Simulation summary

Formula	Space group	Case	Method	Remark	Result	experimental value
trigonal Ba2ZrVS6	P-3m1	on the lattice of Sr2ZrVS6	optB86b-vdW	-	mean density of states in a window of roughly ±0.2 eV centred on E_F 0.370 states/eV per atom; spin polarisation near the Fermi level 51.59 %; maximum site-projected spin moment 0.463 μ_B	-
tetragonal Ni8PI	P-4	-	PBE	doubtful	mean density of states in a window of roughly ±0.2 eV centred on E_F 0.751 states/eV per atom	-
tetragonal InGaBi2	P4/mmm	+1.5% biaxial strain in the (001) plane	PBE	-	mean density of states in a window of roughly ±0.2 eV centred on E_F 0.550 states/eV per atom; Fermi velocity averaged over the Fermi surface 9.135 10⁵ m/s; strain energy E_s 1.889 meV/atom; half-trace of the in-plane stress tensor (compression negative) 0.574 GPa	-
rhombohedral Hf4ZrN5	R-3m	-	PBE	-	mean density of states in a window of roughly ±0.2 eV centred on E_F 0.329 states/eV per atom	-
orthorhombic WMo2	Fmmm	+1.5% uniaxial strain along [001]	PBEsol	-	mean density of states in a window of roughly ±0.2 eV centred on E_F 0.576 states/eV per atom; Fermi velocity averaged over the Fermi surface 7.264 10⁵ m/s; strain energy E_s 3.252 meV/atom; uniaxial stress σ (positive in tension) 4.865 GPa	-
SnMoS4	P3m1	-	vdW-DF-C09	-	mean density of states in a window of roughly ±0.2 eV centred on E_F 0.221 states/eV per atom	-
orthorhombic HfTiSiGe	Pmm2	-	PBEsol	-	mean density of states in a window of roughly ±0.2 eV centred on E_F 0.519 states/eV per atom	-
orthorhombic NbMo	Cmmm	-1.5% biaxial strain in the (100) plane	LDA	-	mean density of states in a window of roughly ±0.2 eV centred on E_F 0.577 states/eV per atom; Fermi velocity averaged over the Fermi surface 8.319 10⁵ m/s; strain energy E_s 10.67 meV/atom; half-trace of the in-plane stress tensor (compression negative) -7.214 GPa	-
rock salt silver fluoride	Fm-3m	-	rSCAN	doubtful	mean density of states in a window of roughly ±0.2 eV centred on E_F 0.065 states/eV per atom	-
rhombohedral Al3CoN	R3m	-	PBE	-	mean density of states in a window of roughly ±0.2 eV centred on E_F 0.678 states/eV per atom; spin polarisation near the Fermi level -35.89 %; maximum site-projected spin moment 0.581 μ_B	-
rhombohedral LuYAg6	R-3m	-	WC	-	mean density of states in a window of roughly ±0.2 eV centred on E_F 0.554 states/eV per atom	-
trigonal iridium ditelluride	-	-0.75% biaxial strain in the (11-20) plane	PBE+D3(BJ)	-	mean density of states in a window of roughly ±0.2 eV centred on E_F 0.563 states/eV per atom; Fermi velocity averaged over the Fermi surface 6.119 10⁵ m/s; strain energy E_s 0.913 meV/atom; half-trace of the in-plane stress tensor (compression negative) -0.844 GPa	-
CuZnS2	C2/m	-	WC	-	mean density of states in a window of roughly ±0.2 eV centred on E_F 0.340 states/eV per atom; Fermi velocity averaged over the Fermi surface 5.583 10⁵ m/s	-
orthorhombic CoAl7	Pmmm	+0.5% biaxial strain in the (001) plane	r²SCAN	-	mean density of states in a window of roughly ±0.2 eV centred on E_F 0.327 states/eV per atom	-
trigonal SnHf2CGe2	P3m1	-	r2SCAN+rVV10	-	mean density of states in a window of roughly ±0.2 eV centred on E_F 0.463 states/eV per atom	-
Hf2CSn MAX phase	P63/mmc	-	PBEsol	-	mean density of states in a window of roughly ±0.2 eV centred on E_F 0.375 states/eV per atom	-
trigonal In3AlN2P2	P3m1	on the lattice of Ga3AlN2P2	PBEsol	-	mean density of states in a window of roughly ±0.2 eV centred on E_F 0.085 states/eV per atom	-
tetragonal Li2TlSe2	I4/mmm	-	TPSS	-	mean density of states in a window of roughly ±0.2 eV centred on E_F 0.504 states/eV per atom	-
MnCo3PbSi3	R3	-	LDA	-	mean density of states in a window of roughly ±0.2 eV centred on E_F 0.676 states/eV per atom; spin polarisation near the Fermi level -45.37 %; maximum site-projected spin moment 1.303 μ_B	-
Ta2NbSi6	C222	+1% biaxial strain in the (001) plane	r²SCAN	-	mean density of states in a window of roughly ±0.2 eV centred on E_F 0.306 states/eV per atom; strain energy E_s 3.608 meV/atom; half-trace of the in-plane stress tensor (compression negative) 4.034 GPa	-
tetragonal CaMnFeP2	I-4m2	-1% biaxial strain in the (001) plane	PBE	-	mean density of states in a window of roughly ±0.2 eV centred on E_F 0.880 states/eV per atom; strain energy E_s 2.446 meV/atom; half-trace of the in-plane stress tensor (compression negative) -2.546 GPa	-
hcp Ag	P63/mmc	started as hcp	PBEsol	-	mean density of states in a window of roughly ±0.2 eV centred on E_F 0.285 states/eV per atom; orientationally averaged unscreened plasma frequency 9.065 eV; ω_p (basal plane) 9.046 eV; c-axis Drude plasma frequency 9.102 eV; directionally averaged resistivity–mean free path product 8.212 10⁻¹⁶ Ω m²; ρλ figure of merit for basal-plane transport 8.003 10⁻¹⁶ Ω m²	Ag (Fm-3m): plasma energy 9.01 eV (Drude fit by eye to infrared optical constants), plasma energy 9 eV (approximate, Drude plasma energy); Ag (phase not stated): plasma energy 9.01 eV (Drude fit to measurements, epsilon infinity taken as 1)
tetragonal MgNiH2	P4/mmm	+1% biaxial strain in the (001) plane	PBE	-	mean density of states in a window of roughly ±0.2 eV centred on E_F 0.178 states/eV per atom; Fermi velocity averaged over the Fermi surface 7.609 10⁵ m/s; half-trace of the in-plane stress tensor (compression negative) 2.224 GPa	-
rhombohedral PbCdTe2	R-3m	-0.5% biaxial strain in the (11-20) plane	PBEsol	-	mean density of states in a window of roughly ±0.2 eV centred on E_F 0.139 states/eV per atom; strain energy E_s 0.420 meV/atom; half-trace of the in-plane stress tensor (compression negative) -0.390 GPa	-
TaMoS4	P-6m2	+1.5% biaxial strain in the (0001) plane	PBEsol+SOC	-	mean density of states in a window of roughly ±0.2 eV centred on E_F 0.383 states/eV per atom	-
Pt4Ge3Si3	P-6m2	-	PBE	-	mean density of states in a window of roughly ±0.2 eV centred on E_F 0.357 states/eV per atom	-
monoclinic PdCu5Sn2	Pm	-1% uniaxial strain along [100]	LAK	-	mean density of states in a window of roughly ±0.2 eV centred on E_F 0.292 states/eV per atom	-
rhombohedral GaAlNSb	R3m	-	vdW-DF-cx	-	mean density of states in a window of roughly ±0.2 eV centred on E_F 0.244 states/eV per atom	-
trigonal CuSbCl2I2	P3m1	at 3 GPa	PBEsol	-	mean density of states in a window of roughly ±0.2 eV centred on E_F 0.511 states/eV per atom	-
WMo3N4	Fmm2	-	PBE	-	mean density of states in a window of roughly ±0.2 eV centred on E_F 0.551 states/eV per atom	-
ScZrPt4	F-43m	-	PBE	-	mean density of states in a window of roughly ±0.2 eV centred on E_F 0.709 states/eV per atom	-
TaAl	P4/mmm	-	PBEsol	-	mean density of states in a window of roughly ±0.2 eV centred on E_F 0.360 states/eV per atom; relative energy E_rel vs. the CuPt-type polymorph -161.2 meV/atom	-